Calculated properties

Compound, Space group, Theory, Remark, Bulk modulus [GPa], experimental value
GaAl11, Amm2, PET-MAD-S 1.6 (machine-learned potential), -, 82, -
monoclinic In₂AlSbAs₂, Cm, PET-OMAD-S (machine-learned potential), -, 53, -
rhombohedral Al₂PBi, R3m, PET-OMat-S (machine-learned potential), -, 52, -
SrBaHfSnO6, P4/mmm, MACE-MPA-0 (machine-learned potential), -, 146, -
MgHgS2, R3m, SevenNet-l3i5 (machine-learned potential), -, 48, -
CsCl-type CoSi, Pm-3m, CHGNet 0.3.0 (machine-learned potential), doubtful: the cell is unstable against strain in DFT, 382, CoSi (P213): bulk modulus = 207 GPa
cubic HgTe, F4̄3m, r²SCAN+rVV10, -, 43, bulk modulus = 43 GPa (zincblende)
AlSb, -, PBEsol+D3(BJ), -, 58, bulk modulus = 58.2 GPa